DFT results

| crystal | space group | system | theory | remark | result | observed |
|---|---|---|---|---|---|---|
| rhombohedral HfNbO4 | R-3m | - | PBEsol | - | near-Fermi-level density of states (DOS, window half-width ≈ 0.2 eV) 0.964 states/eV per atom | - |
| Cd3Hg3S4Se2 | Cm | - | PBEsol | - | ΔE_f -0.39 eV per atom | - |
| rhombohedral YLuAl2O6 | R3 | in the unit cell of LuBiAl2O6 | PBE | doubtful | hole eff. mass (directional harmonic avg.) 1.711 m_e | - |
| orthorhombic Zn5SSe2Te2 | Imm2 | -2.4% strain along [100], no Poisson relaxation | PBEsol | - | hole eff. mass (directional harmonic avg.) 0.217 m_e; E(ε) − E(0) 5.013 meV per atom; stress along the uniaxial loading direction (positive for tension) -2.664 GPa | - |
| rhombohedral Ga7P5As2 | R3m | +1.5% isotropic strain within the (10-10) plane | HSE06 | - | computed direct band gap 1.627 eV | - |
| hexagonal Fe3MnSiO7 | P63 | - | PBE+U | - | unit-cell parameter a 7.986 angstrom; lattice parameter c 4.894 angstrom | - |
| orthorhombic potassium nitrate | Pmmn | P21/c before relaxation | LDA | - | mean atomic volume 12.2 Å³/atom | KNO3 (R3m): volume = 15.92 Å³/atom (diffraction) |
| zinc-blende Si0.5Ge0.5 | F-43m | -1% isotropic strain within the (001) plane | PBE | - | min. optical phonon freq. at Γ (imag. as negative) 402.0 cm⁻¹ | - |